First-principles data

Ta2WMoN4 in Pmm2
functional: DFT-r2SCAN
lattice parameter a: 2.869 Å
b-axis lattice constant: 2.899 Å
c-axis lattice parameter: 10.05 Å
crystal density: 13.86 g cm⁻³
avg. NN distance r_NN: 2.197 Å

trigonal Sn₂Zn₂SrBa in P3̄m1, No. 164
functional: DFT-r2SCAN
lattice parameter a: 4.653 Å
c-axis lattice parameter: 9.563 Å
crystal density: 5.493 g cm⁻³
avg. NN distance r_NN: 2.984 Å

cubic Cr₃Ge in Pm3̄n, No. 223
functional: DFT-r2SCAN
lattice parameter a: 4.546 Å
crystal density: 8.080 g cm⁻³
avg. NN distance r_NN: 2.340 Å
expt.: a = 4.614 Å (β-W type), density 7.68 g/cm³ (cubic)

monoclinic MgSiPAs in Cc, No. 9
functional: DFT-r2SCAN
lattice parameter a: 8.230 Å
b-axis lattice constant: 8.232 Å
c-axis lattice parameter: 6.596 Å
crystal density: 2.977 g cm⁻³
avg. NN distance r_NN: 2.352 Å
lattice angle β of the conventional cell: 127.8 °

tetragonal Zn₃MnTe₄ in P4̄2m, No. 111, +1.6% biaxial strain parallel to (110)
functional: DFT-HSE06
lattice parameter a: 6.223 Å
c-axis lattice parameter: 6.306 Å
crystal density: 5.180 g cm⁻³
avg. NN distance r_NN: 2.690 Å
shortest bond length from Zn to its first coordination sphere: 2.679 Å
longest Zn bond length in the first coordination shell: 2.700 Å

rhombohedral VTa₂TiC₃ in R3m, No. 160
functional: DFT-r2SCAN
lattice parameter a: 3.070 Å
c-axis lattice parameter: 29.71 Å
crystal density: 10.21 g cm⁻³
avg. NN distance r_NN: 2.126 Å

AgAlSnS4 in I-4
functional: DFT-r2SCAN
lattice parameter a: 5.787 Å
c-axis lattice parameter: 10.11 Å
crystal density: 3.746 g cm⁻³
avg. NN distance r_NN: 2.325 Å
shortest bond length from Sn to its first coordination sphere: 2.415 Å
longest Sn bond length in the first coordination shell: 2.415 Å

brookite titanium dioxide in Pbca, No. 61, under uniaxial strain of -1.6% in the [001] direction
functional: DFT-r2SCAN
lattice parameter a: 5.158 Å
b-axis lattice constant: 9.245 Å
c-axis lattice parameter: 5.367 Å
crystal density: 4.146 g cm⁻³
avg. NN distance r_NN: 1.879 Å
shortest bond length from O to its first coordination sphere: 1.858 Å
expt.: TiO2 (Pbca): a = 5.138 Å (single crystal, 298 K, single-crystal X-ray diffraction, on the paper's own axes); unstrained TiO2 (brookite, Pbca): density 4170 kg/m³, or 4.17 g/cm³

4H-zinc sulfide, under uniaxial strain of -1% in the [0001] direction
functional: DFT-HSE06
lattice parameter a: 3.846 Å
c-axis lattice parameter: 12.44 Å
crystal density: 4.060 g cm⁻³
avg. NN distance r_NN: 2.345 Å
shortest bond length from Zn to its first coordination sphere: 2.343 Å
longest Zn bond length in the first coordination shell: 2.350 Å
expt.: unstrained ZnS (4H, P63mc): a = 3.814, c = 12.46 Å; unstrained ZnS (wurtzite, P63mc): density 4 g/cm³ (293 to 298 K)

rhombohedral Hg₆CdTe₇ in R3m, No. 160
functional: DFT-r2SCAN
lattice parameter a: 4.649 Å
c-axis lattice parameter: 79.59 Å
crystal density: 7.388 g cm⁻³
avg. NN distance r_NN: 2.844 Å

monoclinic SnGe₃SeTe₃ in Pm, No. 6
functional: r2SCAN+rVV10
lattice parameter a: 4.734 Å
b-axis lattice constant: 4.111 Å
c-axis lattice parameter: 11.63 Å
crystal density: 5.860 g cm⁻³
avg. NN distance r_NN: 2.700 Å
lattice angle β of the conventional cell: 90.23 °

orthorhombic RhBaSiGe₂ in Fmm2, No. 42
functional: DFT-r2SCAN
lattice parameter a: 6.379 Å
b-axis lattice constant: 6.402 Å
c-axis lattice parameter: 10.09 Å
crystal density: 6.669 g cm⁻³
avg. NN distance r_NN: 2.636 Å
average distance from Ge to its 4 nearest neighbors: 2.622 Å

TiSi2C3 in P3m1, at 10 GPa
functional: DFT-r2SCAN
lattice parameter a: 3.105 Å
c-axis lattice parameter: 15.44 Å
crystal density: 3.609 g cm⁻³
avg. NN distance r_NN: 1.889 Å
shortest bond length from Si to its first coordination sphere: 1.833 Å
longest Si bond length in the first coordination shell: 1.891 Å

tetragonal B₂PAs in P4̄m2, No. 115
functional: DFT-r2SCAN
lattice parameter a: 3.292 Å
c-axis lattice parameter: 4.662 Å
crystal density: 4.191 g cm⁻³
avg. NN distance r_NN: 2.000 Å

TaW2MoSi8 in Pmmm
functional: DFT-r2SCAN
lattice parameter a: 3.217 Å
b-axis lattice constant: 6.449 Å
c-axis lattice parameter: 7.898 Å
crystal density: 8.810 g cm⁻³
avg. NN distance r_NN: 2.613 Å

orthorhombic Ca₃GeO in Imma, No. 74
functional: DFT-r2SCAN
lattice parameter a: 6.647 Å
b-axis lattice constant: 9.404 Å
c-axis lattice parameter: 6.672 Å
crystal density: 3.327 g cm⁻³
avg. NN distance r_NN: 2.506 Å
average distance from Ca to its 2 nearest neighbors: 2.363 Å
expt.: a = 6.69, b = 9.45, c = 6.69 Å (powder X-ray diffraction, on the paper's own axes)

trigonal TaHf₂Se₃Te₃ in P3m1, No. 156, -1.5% biaxial strain parallel to (0001)
functional: r2SCAN+D3(BJ)
lattice parameter a: 3.698 Å
c-axis lattice parameter: 19.74 Å
crystal density: 8.221 g cm⁻³
avg. NN distance r_NN: 2.723 Å
shortest bond length from Se to its first coordination sphere: 2.615 Å
longest Se bond length in the first coordination shell: 2.659 Å

monoclinic AlInSe₂ in C2/c, No. 15
functional: DFT-PBEsol
lattice parameter a: 10.09 Å
b-axis lattice constant: 8.081 Å
c-axis lattice parameter: 6.175 Å
crystal density: 4.973 g cm⁻³
avg. NN distance r_NN: 2.591 Å
lattice angle β of the conventional cell: 127.3 °

tetragonal CdMgTe₂ in P4̄m2, No. 115, +2.4% biaxial strain parallel to (001)
functional: DFT-r2SCAN
lattice parameter a: 4.722 Å
c-axis lattice parameter: 6.264 Å
crystal density: 4.660 g cm⁻³
avg. NN distance r_NN: 2.821 Å
shortest bond length from Cd to its first coordination sphere: 2.857 Å
longest Cd bond length in the first coordination shell: 2.857 Å

trigonal PtZr₂S₆ in P3̄m1, No. 164, under uniaxial strain of +1% in the [11̄00] direction
functional: HSE06+D3
lattice parameter a: 3.633 Å
c-axis lattice parameter: 17.18 Å
crystal density: 4.848 g cm⁻³
avg. NN distance r_NN: 2.493 Å
shortest bond length from Pt to its first coordination sphere: 2.390 Å
longest Pt bond length in the first coordination shell: 2.397 Å

rhombohedral GaInP₂ in R3m, No. 160
functional: DFT-r2SCAN
lattice parameter a: 4.013 Å
c-axis lattice parameter: 39.53 Å
crystal density: 4.454 g cm⁻³
avg. NN distance r_NN: 2.423 Å

rhombohedral BiNaSeTe in R3m, No. 160
functional: DFT-r2SCAN
lattice parameter a: 4.337 Å
c-axis lattice parameter: 21.97 Å
crystal density: 6.104 g cm⁻³
avg. NN distance r_NN: 3.033 Å

rhombohedral InZnPtBa in R3m, No. 160, under uniaxial strain of +0.75% in the [0001] direction
functional: DFT-r2SCAN
lattice parameter a: 4.500 Å
c-axis lattice parameter: 18.32 Å
crystal density: 7.946 g cm⁻³
avg. NN distance r_NN: 2.885 Å
shortest bond length from Pt to its first coordination sphere: 2.598 Å
longest Pt bond length in the first coordination shell: 2.824 Å

cubic V₃Ti in Fm3̄m, No. 225
functional: DFT-r2SCAN
lattice parameter a: 6.091 Å
crystal density: 5.900 g cm⁻³
avg. NN distance r_NN: 2.637 Å